| Compound | Space group | System | measured | Method | Remark | Result |
|---|---|---|---|---|---|---|
| trigonal ScIn2AlN4 | P3m1, No. 156 | - | - | DFT-PBEsol | - | mean atomic volume 13.9 A^3/atom |
| NaLiS2 | P63/mmc | - | - | SevenNet-l3i5 (machine-learned potential) | - | frequency of the lowest Γ-point optical mode (negative values denote imaginary frequencies) 43.07 cm-1 |
| orthorhombic Ta2MoCN2 | Amm2, No. 38 | - | - | LAK | doubtful: it includes the strain energy of another functional's geometry | formation energy from the elements -0.83 eV/atom |
| monoclinic K4AgAlSn2 | C2/m, No. 12 | - | - | revPBE | - | formation energy from the elements -0.19 eV/atom |
| ZrMo3Fe3Ge6 | Cmm2 | +3.6% shear strain between [010] and [100] | - | PET-OMat-S (machine-learned potential) | not the ground state | E_strain 5.292 meV/atom; shear stress component 3.045 GPa |
| KCuTiN2 | P-4m2 | - | - | DFT-PBEsol | - | unit-cell parameter a 3.559 Å; unit-cell parameter c 6.141 Å; D_calc 3.810 g/cm³; average nearest-neighbor distance ⟨dNN⟩ 2.166 Å; shortest bond length from Cu to its first coordination sphere 2.014 Å; maximum first-shell bond length around copper 2.014 Å |
| cubic Y4PN3 | Pm-3m, No. 221 | - | - | SevenNet-l3i5 (machine-learned potential) | - | VRH shear modulus G 78.26 GPa; isotropic Young's modulus in the Voigt–Reuss–Hill (VRH) scheme 190.7 GPa; c11 218.5 GPa; c12 60.21 GPa; c44 77.66 GPa |
| Mo2GaC MAX phase | P63/mmc | +1.5% biaxial strain in the (0001) plane | unstrained Mo2GaC (MAX phase, P63/mmc): band gap 0 eV (a metal, no gap) | DFT-PBE | - | calculated VBM–CBM gap 0.00 eV |
| nordenskiöldine (CaB2SnO6) | - | - | volume 10.96 Å³/atom (diffraction) | DFT-PBE | - | mean atomic volume 11.3 A^3/atom |
| tetragonal MgLaLuO4 | I4mm, No. 107 | at 3 gigapascals | - | MACE-MPA-0 (machine-learned potential) | - | mean atomic volume 12.5 A^3/atom |
| Zn3Ge3P4F4 | Imm2 | - | - | DFT-PBE | - | mean atomic volume 19.2 A^3/atom |
| hexagonal TaMo2C3 | P-6m2, No. 187 | uniaxial strain ε = +1.6% along [0001] | - | DFT (r2SCAN) | - | D(E) averaged from about 0.4 eV below to about 0.4 eV above EF 0.383 states/eV per atom |
| monoclinic PtSSe | C2/m, No. 12 | uniaxial strain ε = -0.5% along [001] | - | PBE+D3(BJ) | - | mean atomic volume 18.8 A^3/atom |
| trigonal Ga3AlN4 | P3m1, No. 156 | (0001)-plane biaxial strain: +1% | - | DFT (r2SCAN) | - | E_strain 3.137 meV/atom; avg. in-plane stress (+ = tension) 4.441 GPa |
| monoclinic SnSiSe4 | C2, No. 5 | - | - | DFT (LDA) | without LO-TO splitting | highest optical phonon frequency at Γ 442 cm-1 |
| monoclinic K2P4S7 | C2/c, No. 15 | - | - | DFT (r2SCAN) | - | P-site bond distance averaged over the first neighbor shell 2.281 Å |
| orthorhombic TaMoCSn | Pmm2, No. 25 | - | - | DFT (LDA) | - | D(E) averaged from about 0.2 eV below to about 0.2 eV above EF 0.511 states/eV per atom; avg. Fermi velocity vF 3.736 10⁵ m/s |
| ScAlN2 | P4/mmm | - | - | PET-OMat-S (machine-learned potential) | - | c44 186.2 GPa |
| ε-ZrH2 | I4/mmm | - | - | DFT-PBEsol | without LO-TO splitting | highest optical phonon frequency at Γ 1304 cm-1 |
| hexagonal InGaSSe | P-6m2, No. 187 | at 6 gigapascals | - | PBE+D3(BJ) | - | dilatation ΔV/V -11.96 % |
| Fe2SSe | P-6m2 | - | - | MACE-MPA-0 (machine-learned potential) | without LO-TO splitting | highest optical phonon frequency at Γ 225 cm-1 |
| MgSiNi3 | Pm-3m | - | - | SevenNet-l3i5 (machine-learned potential) | - | mean atomic volume 14.1 A^3/atom |
| Ga3AlAs4 | P3m1 | at 2 GPa | - | DFT (LDA) | - | mean atomic volume 21.6 A^3/atom |
| rhombohedral Cr2Se3 (chromium(III) selenide) | R-3, No. 148 | uniaxial strain ε = +2.25% along [0001] | unstrained Cr2Se3 (R-3): ordered moment 2.6 μB (for Cr, 6.5 K, quoted from the magnetic structure study of Adachi et al.) | DFT-PBEsol | - | D(E) averaged from about 0.2 eV below to about 0.2 eV above EF 0.153 states/eV per atom; max. atomic spin moment ms 2.540 Bohr magnetons; E_strain 1.796 meV/atom; uniaxial stress (+ tensile, − compressive) 1.449 GPa |